Computed values

r2SCAN+U run on CrMoO6Si (No. 102), temperature: 300 finished: four-phonon scattering fraction for heat-carrying modes at room temperature from the Boltzmann transport equation with r2SCAN+U = 1.8 %, MFP above which phonons contribute half of κL at room temperature from the Boltzmann transport equation with r²SCAN+U = 119.3 nm, Δκ_lat/κ_lat on full isotopic enrichment of every element (r2SCAN+U, 300 K) = 3.9 %
r2SCAN+rVV10 run on BiCa5F10LiS2 (No. 107) finished: E_f = -3.55 eV/atom
r²SCAN run on Ir3MgRu2 (No. 31) finished: magnetic moment per atom = 0.00 Bohr magnetons per atom
r²SCAN run on InSb2Se4Te2Tl3 (311) surface (No. 12) finished: surface energy γ = 0.22 J/m²
r2SCAN+rVV10 run on AgHgRbTe2 (101) surface (No. 62) finished: surface energy γ = 0.36 J/m²
crystal optics for second-harmonic generation (r2SCAN's bands, shifted to HSE06's gap) run on AgBiP2Se6 (No. 146), wavelength: 2090 finished: walk-off angle along the optimal phase-matching direction at 2090 nm = 11.8 deg, refractive-index anisotropy at 2090 nm = 0.764, minimum phase-matchable second-harmonic wavelength λSH = 565 nm
Boltzmann equation in r2SCAN+rVV10 run on CsIn5Te8 (No. 3), temperature: 300 finished: average κL at room temperature (BTE, r2SCAN) = 0.87 W/(m·K), lattice thermal conductivity along the least conductive direction at room temperature (BTE, r2SCAN) = 0.34 W/(m·K), κL anisotropy (max/min) at room temperature from the r²SCAN phonon BTE = 3.42, average relative linewidth ⟨Γ/ω⟩ at room temperature from the r2SCAN phonon Boltzmann equation = 2.15 %, off-diagonal fraction κOD/κL at room temperature (BTE, r2SCAN) = 12.20 %
a photodiode's simulation (drift-diffusion, with HSE06's gap and carriers and r2SCAN+rVV10's spectrum) run on As4Ru (No. 2), wavelength: 980, thickness: 1000, diameter: 20, bias: 1, gap: HSE06, bands: hse06 (remark: for evenly absorbed light, since the calculation absorbs none) finished: photodiode 3 dB bandwidth = 15.69 GHz, saturation photocurrent density = 2824.2 A/cm²
r²SCAN run on NbW3 (321) surface (No. 223) finished: surface energy γ = 3.27 J/m²
r²SCAN run on Co2Fe6Mn (310) surface (No. 12) finished: surface energy γ = 2.47 J/m²
r²SCAN run on Be2N2Zn (No. 166) finished: shear modulus μ = 50 GPa, Young's modulus (Y) = 136 GPa
r2SCAN+rVV10 run on Na3Se4 (No. 1) finished: cell volume per atom = 25.3 Å³/atom
r2SCAN+DMFT at 600 K with a fixed double counting, paramagnetic, with an assumed rate for phonons run on Fe17Ga8Ta7 (No. 107), double counting: fixed, bands: r2scan, kelvin: 600 finished: electrical resistivity at 600 K from dynamical mean-field theory = 803 micro-ohm cm
the Bethe-Salpeter equation (on r2SCAN's bands) run on SnTa2O6 (C2/c), gap: G0W0 finished: lowest singlet exciton binding energy from the Bethe–Salpeter equation = 0.308 eV, E(first bright exciton) − E(S1) = 165 meV, offset above S1 of the lowest singlet exciton that is not optically dark = 149 meV, energy of the lowest singlet exciton relative to the lowest triplet = 10.7 meV
vdW-DF-cx run on CaGa4La (No. 191) finished: E_f = -0.63 eV/atom
r2SCAN+U run on MoO4Sr (No. 14) finished: bulk modulus = 55 GPa [experiment: MoO4Sr (scheelite, I41/a): bulk modulus 71 GPa (powder, 300 K, high-pressure x-ray diffraction)]
r2SCAN's bands fitted to HSE06's (with spin-orbit coupling) run on Tl2Ga4Te9 (P4/m), temperature: 600, bands: hse06, doping: 19 finished: HSE06+SOC band gap of the bands used (negative for band overlap) = 1.21 eV
r²SCAN run on BaNbO3 (No. 194) finished: spectral width of the transparent region above the lowest plasmon frequency = 0.00 eV, hyperbolic window width ΔE = 0.17 eV, CIELAB chroma C*ab = 29, lightness L* = 31, CIELAB red–green component = 28, b* value = -7
r²SCAN run on CCr2MoN2 (No. 186) finished: cell volume per atom = 9.4 Å³/atom
the Bethe-Salpeter equation for an X-ray absorption spectrum (on r2SCAN's bands) run on F6NOP (No. 198) finished: X-ray absorption cross section at the first maximum of the oxygen K edge from the Bethe–Salpeter equation = 10.39 Mb
r²SCAN run on Ge3MnO8 (No. 65), temperature: 300 finished: proportion of heat-carrying phonon scattering due to four-phonon interactions in an r2SCAN BTE calculation at room temperature = 2.6 %, phonon mean free path at 50% cumulative lattice thermal conductivity at room temperature (BTE, r2SCAN) = 73.7 nm
r²SCAN run on AgZn3 (P63/mmc), (21-30) surface finished: workfunction = 4.28 eV
r²SCAN run on Li4PbTl3 (No. 139) finished: theoretical density = 8.36 g/cc, ΔE vs. competing phases = 0 meV/atom, cohesive energy Ec = 2.19 eV/atom, DOS(EF) = 0.36 per eV per atom
r2SCAN+rVV10 run on AgGaP4Si2 (No. 121) finished: bulk modulus = 97 GPa